Q: What does r2SCAN+rVV10 give for CsCdAs in P-6m2 (no spin)?
A: The V/N is 34.2 Å³/atom.

Task: estimate the r2SCAN+rVV10 result for Sc<sub>2</sub>GeS<sub>5</sub> in Pmmn.
Answer: V/N 21.4 Å³/atom

Q: What does r2SCAN give for Zn4MoN4 in P21?
A: The V/N is 12.7 Å³/atom.

Task: estimate the r2SCAN result for HfZr2N4 in Cmc21.
Answer: V/N 12.1 Å³/atom

Q: What does r2SCAN+rVV10 give for PbCu2Se2 in Pnma?
A: The V/N is 20.1 Å³/atom.

Q: What does r2SCAN give for CaRhAl in Pnma?
A: The V/N is 19.3 Å³/atom.

Q: What does r2SCAN give for BiSnCl<sub>5</sub> in P2<sub>1</sub>/c?
A: The V/N is 30.6 Å³/atom.

Task: estimate the r2SCAN result for Cs<sub>2</sub>MgFe(CN)<sub>6</sub> in Fm-3m.
Answer: V/N 17.5 Å³/atom

Task: estimate the r2SCAN result for NiAl2ZrN4 in P3m1.
Answer: V/N 11.1 Å³/atom

Task: estimate the r2SCAN+rVV10 result for Ti<sub>3</sub>InBi in I4/mmm.
Answer: V/N 20.0 Å³/atom

Task: estimate the r2SCAN+rVV10 result for HfGeAs2 in Pmmn.
Answer: V/N 18.7 Å³/atom

Task: estimate the r2SCAN result for Bi2Ir2O7 in Fd-3m.
Answer: V/N 12.5 Å³/atom

Q: What does r2SCAN+rVV10 give for MnWSiS6 in Pm?
A: The V/N is 18.2 Å³/atom.

Task: estimate the r2SCAN result for SrNb<sub>2</sub>O<sub>5</sub> in P2/m.
Answer: V/N 13.3 Å³/atom

Q: What does r2SCAN+rVV10 give for CuAl2SbO6 in C2/m?
A: The V/N is 12.6 Å³/atom.

Task: estimate the r2SCAN+U result for Cu2FeAlO5 in Pna21.
Answer: V/N 9.8 Å³/atom

Task: estimate the r2SCAN result for BaGaGe in P3m1.
Answer: V/N 27.9 Å³/atom

Q: What does r2SCAN+rVV10 give for ScBi<sub>3</sub>As<sub>4</sub> in C2?
A: The V/N is 25.4 Å³/atom.

Q: What does r2SCAN+U give for SrMn<sub>3</sub>O<sub>4</sub> in Cm?
A: The V/N is 13.7 Å³/atom.

Q: What does r2SCAN+rVV10 give for PdTa2O6 in Immm?
A: The V/N is 12.2 Å³/atom.

Task: estimate the r2SCAN result for Zr<sub>5</sub>B<sub>4</sub> in Immm.
Answer: V/N 14.7 Å³/atom

Q: What does r2SCAN+rVV10 give for Bi in I4<sub>1</sub>/a?
A: The V/N is 37.0 Å³/atom.
In the lab, Bi (R-3m) shows a volume of 35.39 Å³/atom (diffraction).

Task: estimate the r2SCAN result for Ga<sub>3</sub>Al<sub>2</sub>N<sub>5</sub> in Cmc2<sub>1</sub>.
Answer: V/N 11.0 Å³/atom

Task: estimate the r2SCAN+rVV10 result for Fe2HfSe4 in C2/m.
Answer: V/N 20.5 Å³/atom

Task: estimate the r2SCAN result for YAg<sub>3</sub>PdO<sub>4</sub> in P1.
Answer: V/N 15.3 Å³/atom

Q: What does r2SCAN+rVV10 give for NbSiO<sub>4</sub> in C2?
A: The V/N is 12.1 Å³/atom.

Q: What does r2SCAN+rVV10 give for o′-P<sub>2</sub>O<sub>5</sub> in Pnma?
A: The V/N is 12.2 Å³/atom.
When it is measured, the volume is 11.69 Å³/atom (diffraction).

Q: What does r2SCAN give for CuGaMoO<sub>5</sub> in C2/m?
A: The V/N is 13.6 Å³/atom.

Task: estimate the r2SCAN result for TcMn<sub>2</sub>B in I-4.
Answer: V/N 11.1 Å³/atom

Q: What does r2SCAN+rVV10 give for TaPtTe<sub>3</sub> in P2<sub>1</sub>/m?
A: The V/N is 24.2 Å³/atom.

Q: What does r2SCAN+U give for ZrTiVO<sub>6</sub> in Pna2<sub>1</sub>?
A: The V/N is 10.4 Å³/atom.

Q: What does r2SCAN give for Ca4O3 in P4/mmm?
A: The V/N is 16.6 Å³/atom.